First-principles data

LAK run on Heusler MnCo2Si (space group Fm-3m) finished: net magnetization = 1.25 μB/atom [expt.: saturation moment per atom = 1.27 μB]
HISS run on YZnPO (space group R-3m), +4.5% shear strain between [1-100] and [11-20] (remark: without LO-TO splitting) finished: ω_max(Γ) = 490 cm-1
DFT-PBEsol run on ZnSiPSb (space group Cc) finished: calculated energy band gap = 0.76 eV
optB88-vdW run on LiGaS2 (space group I-42d) finished: volume per atom = 20.3 Å³/atom [expt.: LiGaS2 (Pna21): volume = 20.01 Å³/atom (diffraction)]
DFT-PBEsol run on BaPdSnSi2 (space group #107) (remark: without LO-TO splitting) finished: ω_max(Γ) = 279 cm-1
hybrid DFT (HSE06) run on K2In2PbSn (space group #99) finished: volume per atom = 34.6 Å³/atom
DFT-PBEsol run on Ba2Ag5BiS6 (space group #12) (remark: doubtful) finished: one-third of the trace of the high-frequency dielectric tensor = 9.189, n_avg (long-wavelength limit, mean over directions) = 3.031
DFT-PBEsol run on Ga2PAs (space group #26) (remark: without LO-TO splitting) finished: ω_max(Γ) = 362 cm-1
DFT-PBEsol run on NbMoRu (space group #129) finished: basal-plane resistivity scaling figure of merit (ρ0λ) = 9.697 10⁻¹⁶ Ω m², ρ × λ parallel to the c axis = 13.54 10⁻¹⁶ Ω m², Poisson's ratio (Voigt–Reuss–Hill average) = 0.336, polycrystalline longitudinal elastic wave velocity vl = 5.968 km/s, shear sound speed (polycrystalline) = 2.965 km/s, ΘD (elastic) = 396.9 K
DFT-PBEsol run on CrMoNi10 (space group #139) finished: average DOS within approximately ±0.4 eV of the Fermi level = 1.395 states/eV per atom, spin polarization around the Fermi energy = -37.08 %, GH = 105.9 GPa, modulus of elasticity (Hill average) = 276.8 GPa, highest phonon frequency at q = 0 for the cell used in the calculation = 295.5 cm-1, highest spin magnetic moment among all atomic sites = 0.657 μB
PET-OMAD-S (machine-learned potential) run on Nb5MoSn2 (space group #115) finished: volume per atom = 17.8 Å³/atom
DFT (r2SCAN) run on MgLa4Zn (space group P4/mmm) finished: a = 3.927 Å, unit-cell parameter c = 12.23 Å, theoretical density = 5.679 g/cm^3, mean NN distance = 3.323 Å
DFT (r2SCAN) run on HfTa5N6 (space group #187), on the lattice of HfZr5N6 finished: mean NN distance = 2.279 Å, mean distance between the tantalum site and the 6 closest atoms = 2.284 Å
MN15-L run on ε-TiO, +1.5% biaxial strain in the (0001) plane finished: average DOS within approximately ±0.2 eV of the Fermi level = 0.099 states/eV per atom
hybrid DFT (HSE06) run on Ca3SeTe2 (space group Immm) finished: theoretical density = 4.143 g/cm^3, mean NN distance = 3.070 Å, a = 4.394 Å, cell parameter along the b axis = 6.257 Å, unit-cell parameter c = 13.25 Å, mean distance between the calcium site and the 6 closest atoms = 3.121 Å
DFT (r2SCAN) run on Sn2Te (space group #194), on the lattice of Pt2Te finished: ρ × λ parallel to the c axis = 6.240 10⁻¹⁶ Ω m²